## Gd3Si2O8Br (Ima2, no. 46), U: 5, valence: 3
r2SCAN+U, with Gd³⁺ and U = 5 eV results
r2SCAN+U band gap including 4f electrons: 4.43 eV

## CaMn$_{2}$O$_{4}$ marokite
r2SCAN+U results
remark: with a line 98% as strong at 458 cm⁻¹
phonon frequency with the largest IR intensity: 551 cm⁻¹

## tetragonal In$_{2}$S$_{4}$Te (#87)
r2SCAN+rVV10 results
net magnetization: 0.00 Bohr magnetons per atom

## defect chalcopyrite CdGa$_{2}$Se$_{4}$
r2SCAN's bands fitted to HSE06's (with spin-orbit coupling) results
HSE06+SOC band gap of the bands used: 2.29 eV

## ZrRhGe (Pnma)
r2SCAN meta-GGA results
E$_{form}$: -1.00 eV/atom

## tetragonal SiTa$_{2}$ (#140)
r2SCAN meta-GGA results
shear elastic modulus: 125 GPa
modulus of elasticity in tension: 317 GPa

## cubic MgO$_{4}$Zn$_{3}$ (#221)
r2SCAN+rVV10 results
net magnetization: 0.00 Bohr magnetons per atom

## tetragonal Cu$_{2}$Si$_{2}$Y (#139)
DFT (PBEsol) results
calculated band gap: 0.00 eV

## BaTm2NiO5 (Immm, no. 71)
r2SCAN+U results
proportion of the positive part of the thermal expansion coefficient α at 300 K cancelled by phonons with Grüneisen parameter γ < 0, from r2SCAN with a Hubbard U correction: 0.00 %
average linear thermal expansivity at T = 300 K from a full QHA calculation with r2SCAN+U: 12.2 ppm/K

## orthorhombic CuHgIS (#33)
Boltzmann equation in r2SCAN results
relative coherence contribution to the lattice thermal conductivity at 300 K (BTE, r2SCAN): 32.00 %
r2SCAN Boltzmann-transport lattice thermal conductivity anisotropy (highest/lowest direction) at 300 K: 1.42
smallest eigenvalue of the κ$_{L}$ tensor at 300 K (r2SCAN-BTE): 0.30 W/m-K
mean phonon Γ/ω at 300 K (r2SCAN BTE): 6.90 %
isotropic average of the lattice thermal conductivity at 300 K at the r2SCAN level: 0.38 W/m-K

## trigonal CaO$_{8}$Zn$_{7}$ (#156)
HSE06 hybrid DFT results
lattice thermal conductivity along the most conductive direction at 300 K from the Boltzmann transport equation with HSE06: 16.97 W/m-K

## RbLiO (Pnma)
HSE06 hybrid DFT results
calculated smallest direct gap: 3.88 eV

## monoclinic S$_{2}$Si (#14)
optB86b-vdW results
mean atomic volume: 22.8 A^3/atom
observed: S2Si (I-42d): volume = 21.34 Å³/atom (diffraction)

## double perovskite Ba$_{2}$LuO$_{6}$Sb
r2SCANh, of the electrons alone, at long wavelengths results
birefringence magnitude: 0.000
index of refraction: 1.965

## hexagonal Mg$_{2}$O$_{8}$Zr$_{3}$ (#186)
r2SCANh, of the electrons alone, at long wavelengths results
birefringence magnitude: 0.275
index of refraction: 1.917

## tetragonal CaPr$_{2}$Sn$_{2}$ (221) (#127)
r2SCAN meta-GGA results
surface formation energy: 0.97 J m⁻²

## Gd3CuO6 (P-1), temperature: 300, grain: 20
Boltzmann equation in the hybrid HSE06 results
mean relative phonon linewidth at 300 K (BTE, HSE06): 2.74 %
relative coherence contribution to the lattice thermal conductivity at 300 K (BTE, HSE06): 14.31 %

## rhombohedral BSeTa (#166)
r2SCAN, intrinsic part, bands filled at 300 K results
σ$_{SH}$ (r2SCAN, spin ∥ spin current): 372 ħ/e S/cm
intrinsic spin Hall conductivity calculated with r²SCAN: -264 ħ/e S/cm

## Ti3NbO8 (P2/m), (10-2) surface
r2SCAN+rVV10 results
surface formation energy: 0.89 J m⁻²

## trigonal CN$_{2}$Zr$_{3}$ (#164)
r2SCAN meta-GGA results
mean atomic volume: 12.4 A^3/atom

## cubic O$_{3}$SnSr (#221)
r2SCAN with the gap of HSE06, with independent particles results
highest principal refractive index n$_{max}$ (450 nm): 1.96

## orthorhombic GeNdSi (001) (#74)
r2SCAN meta-GGA results
work function φ: 4.46 eV

## BaWN3 (P21/c)
an optimally tuned hybrid with spin-orbit coupling results
calculated band gap: 2.25 eV

## bixbyite In$_{2}$O$_{3}$ (#206)
r2SCAN meta-GGA results
K$_{0}$: 169 GPa
observed: bulk modulus = 192.7 GPa (cubic bixbyite, single crystal)